Simulation summary

PBEsol predicts that AuCa intermetallic [Cmcm] (remark: doubtful) has a lattice constant b of 7.954 Å.
HSE06+D3 predicts that BFCl2 [Cmcm] has a lattice constant b of 5.561 Å, a lattice constant c of 11.23 Å, a density of 1.704 g/cm³, a mean distance to the nearest neighbour of 1.525 Å, a shortest distance from B to its first shell of neighbours of 1.319 Å and a longest distance from B to its first shell of neighbours of 1.319 Å.
PBEsol predicts that V2O5 [Fdd2] has a lattice constant b of 20.05 Å, a density of 2.060 g/cm³ and a mean distance to the nearest neighbour of 1.659 Å. Experimentally, V2O5 (Pmmn) has a density of 3.357 g/cm³.
rVV10 predicts that PNO2F6 [C2/m] has a lattice constant b of 5.615 Å, a lattice constant c of 4.876 Å, a density of 2.669 g/cm³, a mean distance to the nearest neighbour of 1.491 Å and a β of the conventional cell of 91.08 °.
r2SCAN predicts that GeSbF5 [C2/c] (remark: doubtful: two programs disagree under PBEsol) has a lattice constant b of 7.292 Å.
r2SCAN predicts that CdHgC4N4Se3S [P1] has a lattice constant b of 8.588 Å, a lattice constant c of 8.614 Å, a density of 3.631 g/cm³ and a mean distance to the nearest neighbour of 1.511 Å.
rVV10 gives GeF2 [P212121] a lattice constant b of 5.229 Å and a density of 3.909 g/cm³. Experiment gives GeF2 (P212121) a = 4.682, b = 5.158, c = 8.312 Å (diffraction, on the paper's own axes) and a density of 3.64 g/cm³ (orthorhombic, 298 K).
PBEsol gives CuBOSe [Cc] (1.5 GPa) (remark: doubtful) a lattice constant b of 8.416 Å.
r2SCAN+D3(BJ) predicts that SbNS2F6 [C2/m] (remark: doubtful) has a lattice constant b of 6.483 Å. Measurements on it find a = 9.74, b = 6.644, c = 5.334 Å (single crystal, 183.2 K, single-crystal X-ray diffraction, on the paper's own axes).
PBEsol predicts that Tl3H2Cl [Immm] (1.5 GPa) has a lattice constant b of 5.787 Å, a density of 9.058 g/cm³ and a mean distance from the Cl site to its 6 nearest neighbours of 3.045 Å.
r2SCAN+D3(BJ) gives VF2Cl2 [P2/c] (1.5 GPa) (remark: doubtful: two programs disagree under rVV10) a lattice constant b of 7.418 Å, a shortest distance from F to its first shell of neighbours of 1.810 Å and a longest distance from F to its first shell of neighbours of 1.810 Å.
r2SCAN predicts that CsKH2S2 [Pm] (+2% (100) biaxial strain) has a lattice constant b of 5.448 Å, a lattice constant c of 7.148 Å, a density of 2.338 g/cm³, a mean distance to the nearest neighbour of 1.923 Å, a shortest distance from S to its first shell of neighbours of 1.345 Å and a longest distance from S to its first shell of neighbours of 1.346 Å.
PBEsol gives TlHSnF6 [P1] (remark: doubtful) a lattice constant b of 5.473 Å and a lattice constant c of 5.900 Å.
PBEsol gives CaSF6 [C2] (remark: doubtful) a lattice constant b of 6.299 Å, a lattice constant c of 6.630 Å, a β of the conventional cell of 112.7 ° and a mean distance from the Ca site to its 10 nearest neighbours of 2.635 Å.
HSE06 predicts that CsAlSe3 (cesium aluminum selenide) [Cc] has a lattice constant b of 13.33 Å, a lattice constant c of 6.816 Å, a density of 3.771 g/cm³, a mean distance to the nearest neighbour of 2.642 Å, a β of the conventional cell of 113.3 ° and a shortest distance from Cs to its first shell of neighbours of 3.716 Å.
r2SCAN gives Ba3Sn2O7 (barium tin oxide) [Cmmm] (+2% (001) biaxial strain) (remark: doubtful: two programs disagree under PBEsol) a lattice constant b of 22.68 Å.
r2SCAN gives CsAuAlF6 (cesium gold aluminum fluoride) [C2] (remark: doubtful: two programs disagree under PBEsol) a lattice constant b of 9.455 Å and a mean distance from the Au site to its 4 nearest neighbours of 2.150 Å.
PBEsol gives Pb2HgSeS2 [C2/c] (remark: doubtful) a lattice constant b of 12.55 Å.
HSE06 predicts that BiTaO4 [C2] (remark: doubtful: two programs disagree under PBEsol) has a lattice constant b of 5.529 Å.
r2SCAN+D3(BJ) gives TeO2 [Pmc21] (remark: doubtful) a lattice constant b of 4.399 Å.
HSE06+D3 predicts that CH2ClF [P21] (remark: doubtful: two programs disagree under rVV10) has a lattice constant b of 4.212 Å and a lattice constant c of 6.862 Å. In the lab, it shows a = 6.768, b = 4.148, c = 5.021 Å (30 K, neutron powder diffraction, on the paper's own axes).
r2SCAN predicts that InSnF5 (indium tin fluoride) [Immm] (+1.5% (001) biaxial strain) (remark: doubtful: two programs disagree under PBEsol) has a lattice constant b of 7.785 Å.
r2SCAN gives NbCo5 intermetallic [Cmmm] (remark: doubtful: two programs disagree under PBEsol) a lattice constant b of 11.03 Å.
PBEsol gives Ge2SeS2 [Cc] a lattice constant b of 15.16 Å, a lattice constant c of 6.042 Å, a density of 3.253 g/cm³, a mean distance to the nearest neighbour of 2.285 Å and a β of the conventional cell of 117.5 °.